When a neutral molybdenum-on-tungsten antisite defect (site 1 of 2) in NbW2MoTe8 (space group #156) (36-atom cell) is calculated with HSE03, the DOS within ~0.4 eV of E_F is 0.265 states/eV per atom.
We ran OFR2 on La2Ru2Ir2As3P (space group C2) (remark: doubtful: it includes the strain energy of another functional's geometry) and found that its enthalpy of mixing ΔH_mix from the I-4m2 end members LaRuIrAs2 and LaRuIrP2 is -2.146 meV/atom.
When VNi4Si3 (space group P4/mmm) is calculated with GGA-PBEsol, the theoretical bandgap is 0.0 eV.
We ran GGA-PBEsol on a neutral missing yttrium atom in Y2Pd3CuGa4 (space group #115) (30-atom cell, from the pure elements) and found that its formation enthalpy is 3.9 eV.
When the (010) surface of Ca3PdNi (space group P21/m) (6.2 Å film) is calculated with PET-OMat-S (machine-learned potential), the surface energy σ is 0.6 J m-2.
We ran GGA-PBEsol on TaAuZn2 (space group Cmmm) and found that its atomic volume is 15 Å^3/atom.
We ran GGA-PBEsol on Cu3PSe4 (space group P-43m) and found that its DOS within ~0.4 eV of E_F is 0.385 states/eV per atom.
We ran DD-r²SCANH on K substituting for Sc in wolframite-type ScNbO4 (space group P2/c) (1 in 8) and found that its theoretical maximum gap around the Fermi energy is 3.342 eV, its theoretical HOMO-LUMO energy gap ΔE_HL is 3.342 eV, its total spin magnetic moment of the cell is 2 μB and its max. atomic spin moment m_s is 0.506 μB. Experimentally, undoped ScNbO4 (monoclinic wolframite-type, P2/c) has a band gap of 4.8 eV (powder, UV-vis diffuse reflectance).
When a neutral aluminum-on-arsenic antisite defect in Al2PAs (space group #29) (32-atom cell) is calculated with HSE, the theoretical maximum gap around the Fermi energy is 0.769 eV and the theoretical HOMO-LUMO energy gap ΔE_HL is 0.769 eV.
We ran rVV10 on chlorine substituting for sulfur (next to 2 Pd and 1 Pt) in PtPdS4 (space group #12) (1 in 24) and found that its total spin magnetic moment of the cell is 0.992 μB and its max. atomic spin moment m_s is 0.154 μB.
We ran TASK on a neutral chromium interstitial in CsMnCrF6 (space group #149) (27-atom cell) and found that its total spin magnetic moment of the cell is 30 μB and its max. atomic spin moment m_s is 4.690 μB.
We ran r²SCAN on the Hf4ZnGa(101) surface (space group #124) (6.1 Å film) and found that its theoretical bandgap is 0.0 eV.
When Ge substituting for P (site 1 of 4) in orthorhombic SiP2 (space group Pnma) (1 in 32) is calculated with HSE06+D3(BJ) (remark: doubtful), the theoretical maximum gap around the Fermi energy is 0.889 eV. In experiments on undoped SiP2 (Pnma), the optical gap is 2.06 eV (5.5 K, A-exciton photoluminescence).
When a (001)-oriented slab of TaNb11 (about 15 Å thick, with Ti for the outermost Nb) is calculated with GGA-PBEsol, the DOS within ~0.2 eV of E_F is 1.372 states/eV per atom.
We ran LDA on the (100) surface of Sc4Ga2O (space group I4/mmm) (6.3 Å film) and found that its DOS within ~0.2 eV of E_F is 1.115 states/eV per atom.
When the Si(110) surface (space group #206) (4.7 Å film, hydrogen-capped) is calculated with GGA-PBEsol, the ionisation energy is 5.0 eV.